First-principles data

Crystal & Space group & Theory & V/N [Å3/atom] & experiment \\
\hline
Ga2AlAsSb2 & Imm2 & GGA-PBE & 27.8 & - \\
HfGa & P-6m2, hexagonal & PET-OMat-S (machine-learned potential) & 19.5 & HfGa (Pbcm): volume = 18.35 Å³/atom (diffraction) \\